Simulation summary

compound	symmetry	case	method	remark	highest phonon wavenumber at q = 0 (without LO–TO splitting) [cm-1]	measured
tetragonal ordered PbS₀.₅Se₀.₅	#123	-2% uniaxial strain along [001]	DFT (PBEsol)	without LO-TO splitting	124	-
orthorhombic CaCuOSe	#63	-	MACE-MPA-0 (machine-learned potential)	doubtful: it relaxed to a cell whose proportions differ from the given one's by over 8%; without LO-TO splitting	471	-
cubic dicesium tin hexaiodide (Cs₂SnI₆)	#225	-	r2SCAN meta-GGA	without LO-TO splitting	158	-
orthorhombic TiTa₂NbSi₈	#25	-	MACE-MPA-0 (machine-learned potential)	without LO-TO splitting	412	-
cubic Re₃SnC	#221	-	PET-OMat-S (machine-learned potential)	without LO-TO splitting	575	-
hexagonal Rb₂ThF₆	#189	-	DFT (PBEsol)	without LO-TO splitting	439	-
orthorhombic Zr₃NbN₄	#65	+3.38% shear strain between [001] and [010]	PET-MAD-S 1.6 (machine-learned potential)	without LO-TO splitting	506	-
rhombohedral silver sulfobromide (Ag₃SBr)	#146	on the lattice of Ag3SI	PET-MAD-S 1.6 (machine-learned potential)	without LO-TO splitting	260	-
trigonal IrCu₂	#164	-	PET-OMat-S (machine-learned potential)	without LO-TO splitting	239	-
rhombohedral CoFeC₄	#166	-	PET-OMat-S (machine-learned potential)	without LO-TO splitting	572	-
zinc-blende GaP	F-43m	-	LAK	without LO-TO splitting	363	highest zone-centre phonon 364.2 cm⁻¹ (far-infrared ellipsometry)
TiSiO4	P2	-	rigid-ion Morse (force field)	without LO-TO splitting	1043	-
cubic perovskite BaMoO₃	-	-	DFT (PBE)	without LO-TO splitting	512	-
cubic VPtSi	#216	on the lattice of VRuSi	DFT (PBEsol)	without LO-TO splitting	324	-
chalcopyrite zinc tin antimonide	-	-	DFT (PBEsol)	without LO-TO splitting	202	-
rutile (titanium(IV) oxide)	-	-	MACE-MPA-0 (machine-learned potential)	without LO-TO splitting	761	highest zone-centre phonon 828 cm⁻¹ (300 K, polarised Raman)